Computed values

V3Pd (space group #221) by PET-OMat-S (machine-learned potential) -> heat of formation 0.02 eV/atom
RhPd3 (space group Pmmn) by MS-B86bl -> near-Fermi-level density of states (DOS, window half-width ≈ 0.2 eV) 2.161 states/eV per atom, maximum local spin moment 0.001 Bohr magnetons
manganese distannide (space group #123) by DFT-r2SCAN (remark: not the ground state; doubtful) -> incompressibility 51 GPa
Sr2Y2O5 (space group #123) by DFT-r2SCAN (remark: doubtful) -> hole effective mass mh* harmonically averaged over directions 1.292 m_0
CaPt2AlSn (space group #129) by PET-MAD-S 1.6 (machine-learned potential) -> G_Hill 11.43 GPa, aggregate Young's modulus Y (VRH) 32.73 GPa, stiffness matrix element C11 103.3 GPa, stiffness matrix element C12 61.62 GPa, stiffness matrix element C13 99.17 GPa, stiffness matrix element C33 130.4 GPa
silicon tetrafluoride (space group #15) by HSE06+D3 -> conduction-band effective mass 0.64 m_0
Cu2SO3 (space group #14), under biaxial strain of +0.8% in the (010) plane by DFT-r2SCAN (remark: doubtful) -> hole effective mass mh* harmonically averaged over directions 4.345 m_0
MAX-phase Ti2AlN, under biaxial strain of -1.5% in the (11-20) plane by DFT-PBEsol -> average volume per atom 12.6 Å³ per atom
Hf2W2N3 (space group Imm2) by DFT-r2SCAN -> longest W–X distance (X = first-shell neighbor) 2.323 angstrom
CaMn2Sn2 (space group #139) by PET-OMat-S (machine-learned potential) (remark: not the ground state; doubtful: it relaxed to a cell whose proportions differ from the given one's by over 8%) -> average volume per atom 23.3 Å³ per atom
Mg2PtO4 (space group #65) by TASK -> theoretical E_gap 2.67 eV
CaCoSb2 (space group #129) by DFT-HSE06 -> magnetic moment 0.45 μB/atom
ScAuIn (space group #189) by DFT (LDA) -> near-Fermi-level density of states (DOS, window half-width ≈ 0.2 eV) 0.331 states/eV per atom
CuAg7 (space group #139) by DFT-r2SCAN -> theoretical E_gap 0.00 eV
CoAg2CuSn4 (space group P3m1) by PET-OMat-S (machine-learned potential) -> average volume per atom 20.9 Å³ per atom
CrFe5Al2 (space group I4/mmm), +1.2% uniaxial strain along [001] by DFT-PBEsol -> magnetic moment 0.50 μB/atom
Cd3ZnS2Te2 (space group #156) by DFT-PBEsol -> incompressibility 52 GPa
LaCuF6 (space group #166), with the lattice vectors of AcCuF6 by DFT-HSE06 -> maximum local spin moment 1.215 Bohr magnetons
NiVO4 (space group #74), under biaxial strain of -1.2% in the (001) plane by DFT-PBEsol -> magnetic moment 0.00 μB/atom
WRu2Ni (space group #123) by LAK -> near-Fermi-level density of states (DOS, window half-width ≈ 0.2 eV) 0.497 states/eV per atom, ⟨vF⟩ 5.129 10⁵ m/s
YAg7O12 (space group Im-3) by DFT-r2SCAN -> near-Fermi-level density of states (DOS, window half-width ≈ 0.4 eV) 0.322 states/eV per atom
In2Al5P6As (space group R3m), +1.5% biaxial strain in the (11-20) plane by DFT-r2SCAN -> hole effective mass mh* harmonically averaged over directions 0.350 m_0, E_strain 5.181 meV per atom, half-trace of the in-plane stress tensor (compression negative) 2.473 GPa
Pb4SiGe3 (space group Pmm2), on the lattice of Sn4SiGe3 by DFT-PBEsol -> near-Fermi-level density of states (DOS, window half-width ≈ 0.2 eV) 0.234 states/eV per atom
V5Co (space group #65) by MEAM (force field) -> incompressibility 161 GPa
Mg2ZrRu4Ge (space group #123) by MACE-MPA-0 (machine-learned potential) -> lowest optical phonon frequency at Γ (imaginary shown as negative) 84.84 cm⁻¹
dicyanogen (space group #61), P = 1 GPa by HSE06+D3 -> theoretical E_gap 6.00 eV
Rh6PdPt (space group Cmmm) by DFT-HSE06 -> theoretical E_gap 0.00 eV
S (space group P3221), +3% biaxial strain in the (11-20) plane by TASK -> hole effective mass mh* harmonically averaged over directions 1.512 m_0
W3Mo3Ni2 (space group #99), +4.5% [001]/[110] shear strain by DFT-PBEsol -> theoretical E_gap 0.00 eV
silver orthophosphate (space group #218), +1.6% axial strain in the [001] direction by DFT-PBEsol -> average volume per atom 13.4 Å³ per atom; vs observed: unstrained Ag3PO4 (P-43n): volume = 13.68 Å³/atom (diffraction)
gamma-molybdenum monocarbide (space group #187), under biaxial strain of +0.75% in the (0001) plane by SCAN -> near-Fermi-level density of states (DOS, window half-width ≈ 0.2 eV) 0.199 states/eV per atom, ⟨vF⟩ 5.806 10⁵ m/s, E_strain 2.039 meV per atom, half-trace of the in-plane stress tensor (compression negative) 5.814 GPa
MnPtCo3Ni3 (space group #38), under biaxial strain of +0.5% in the (010) plane by DFT-PBEsol -> magnetic moment 1.26 μB/atom